Calculated properties

tetragonal Pd₂YMg (P4/mmm), neutral point defect V(Mg), 32-atom supercell by DFT (r2SCAN) -> density of electronic states g(E) within roughly 0.4 eV on either side of the Fermi level 0.392 states/eV per atom
In2Al2BAs5 (R3m), Pb substituting for In (site 2 of 2), 1 in 8 by DFT (r2SCAN) -> energy of substitution 1.5 eV
tetragonal MoTa (P4/nmm), (100)-oriented surface, 8.0 Å thick by hybrid DFT (HSE06) (remark: doubtful: it includes the strain energy of another functional's geometry) -> E_surf 3.5 J m⁻²
Cr3Ni5 (Cmmm), Cu substituting for Ni (site 1 of 3), 1 in 20 by DFT-PBEsol (remark: doubtful) -> lattice parameter along the a axis 6.974 Å, b lattice parameter 7.200 Å, unit cell dimension c 3.443 Å, average distance from the dopant site to its 12 nearest neighbors 2.503 Å, lattice volume change on a per-atom basis 0.444 %
hexagonal InAu (P6₃/mmc) by r2SCAN+SOC -> density of electronic states g(E) within roughly 0.4 eV on either side of the Fermi level 0.396 states/eV per atom
tetragonal Au₄MgBa₂Si₃ (P-4m2), neutral point defect Mg(Si) (4-fold site), 40-atom supercell by DFT (r2SCAN) -> average outward displacement of the defect's nearest neighbors 0.149 Å, max. displacement of host atoms 0.149 Å
triclinic Ni₂Ir₈V (P-1), point defect Cu(Ir) (site 4 of 4), 1 of 24 replaced by hybrid DFT (HSE06) -> density of electronic states g(E) within roughly 0.4 eV on either side of the Fermi level 0.674 states/eV per atom
monoclinic GaAl₂ZnTi₂ (P2/m) by PBEsol+DMFT -> largest long-lived d-shell local moment in the paramagnetic state 0.132 μB, largest instantaneous d-shell moment m_inst 1.653 μB, mass enhancement factor 1.148
AgZn3InS5 (P1), Sb substituting for S (site 2 of 10), 1 in 20 by r2SCAN+D3(BJ)-ATM -> net spin magnetic moment per cell 1 μB, largest atomic spin magnetic moment 0.269 μB
ThCr2Si2-type Ru₂BaAs₂, (101)-oriented surface, 3.9 Å thick by vdW-DF (remark: doubtful: it includes the strain energy of another functional's geometry) -> E_surf 1.2 J m⁻²
monoclinic MoW₈Nb₂ (C2/m) by HSE12 -> calculated energy gap 0.0 eV
Pt6Ni5Al (C2/m) by hybrid DFT (HSE06) -> calculated energy gap 0.0 eV
Hf2WPt (Cmmm) by BEEF-vdW -> density of electronic states g(E) within roughly 0.4 eV on either side of the Fermi level 0.682 states/eV per atom
Tl2S2Te (Cmc21), (110) surface, 11.9 Å film by DFT (r2SCAN) -> calculated Eg (direct) 1.294 eV
orthorhombic SnZnKCs (Ama2), neutral point defect V(Sn), 32-atom supercell, referenced to the pure elements by optPBE-vdW (remark: doubtful: it includes the strain energy of another functional's geometry) -> defect formation energy 1.9 eV
monoclinic MnV₂Br₆ (C2/m), 2D sheet, 2-layer-thick film by PBEsol+DMFT (remark: not the ground state) -> largest long-lived d-shell local moment in the paramagnetic state 4.872 μB, largest instantaneous d-shell moment m_inst 4.885 μB
tetragonal AgLa₄Mg₃ (P4/mmm), neutral point defect V(La) (8-fold site), 32-atom supercell by DFT-PBEsol -> density of electronic states g(E) within roughly 0.4 eV on either side of the Fermi level 1.092 states/eV per atom
rhombohedral Bi₂AuRb₂Cs₃ (R-3m) by DFT (r2SCAN) -> K0 14 GPa
triclinic V₂NiS₄ (P-1), point defect Cd(V), 1 of 10 replaced by DFT-PBEsol -> energy of substitution 3.5 eV
cubic PtMn₃ (Pm-3m) by hybrid DFT (HSE06) -> density of electronic states g(E) within roughly 0.4 eV on either side of the Fermi level 0.418 states/eV per atom, DOS spin polarization near EF -39.03 %, largest atomic spin magnetic moment 4.364 μB [experimental value: ordered moment 3 μB (for Mn, give or take 0.3, at 77 K, by neutron diffraction, on a powder)]
rhombohedral Al₃B₂P₃As₂ (R3m), neutral point defect Al(B) (next to 1 P), 70-atom supercell by DFT (r2SCAN) -> max. displacement of host atoms 0.273 Å
orthorhombic Cu₃Au₂Pd₃ (Pmmm), point defect Pt(Pd) (site 2 of 3), 1 of 12 replaced by DFT-PBEsol -> density of electronic states g(E) within roughly 0.4 eV on either side of the Fermi level 0.566 states/eV per atom
monoclinic FeCrMn₂Mo₂ (C2/m) by MS2 (remark: doubtful: it includes the strain energy of another functional's geometry) -> formation energy referenced to the R-3m phases of Mo₂Cr₃Fe and Mo₂Mn₃Fe 8.008 meV atom⁻¹
trigonal Pt₂Ge (P31m), point defect Ru(Pt) (11-fold site), 1 of 18 replaced by DFT-PBEsol -> energy of substitution 1.1 eV
orthorhombic NiDy₂BaO₅ (Immm), (100)-oriented surface, 5.6 Å thick by DFT-PBEsol (remark: doubtful) -> magnetization M 1.3 μB per atom
tetragonal Al₅Co₄Mn (P4/mmm) by MACE-MPA-0 (machine-learned potential) -> isotropic shear modulus μ (Hill approximation) 100.5 GPa, E_VRH 248.7 GPa, elastic stiffness constant C11 277.9 GPa, elastic stiffness constant C12 106.9 GPa, elastic stiffness constant C13 115.7 GPa, elastic stiffness constant C33 200.1 GPa
monoclinic Zn₂Ag₂Au₃ (C2/m), (001)-oriented surface, 6.3 Å thick by hybrid DFT (HSE06) (remark: doubtful) -> density of electronic states g(E) within roughly 0.2 eV on either side of the Fermi level 0.342 states/eV per atom
orthorhombic MgH₂OCl₂ (Pnma), (001)-oriented surface, 11.3 Å thick by hybrid DFT (HSE06) -> E_surf 0.9 J m⁻²
tetragonal PtFeZr₂Sb₂ (I-42d), neutral point defect V(Pt), 24-atom supercell, referenced to the pure elements by hybrid DFT (HSE06) (remark: doubtful: it includes the strain energy of another functional's geometry) -> defect formation energy 3.1 eV
monoclinic Rh₂Ca₂Sb (C2/c), (010)-oriented surface, 11.3 Å thick by HISS -> density of electronic states g(E) within roughly 0.2 eV on either side of the Fermi level 0.258 states/eV per atom
trigonal ordered PtS₀.₂₅Se₁.₂₅Te₀.₅ (P3m1), point defect I(Te) (site 1 of 2), 1 of 6 replaced by r2SCAN+rVV10 -> energy of substitution 0.6 eV
tetragonal GaCd₂CuTe₄ (I-42m) by hybrid DFT (HSE06) -> CBM effective mass 0.10 m₀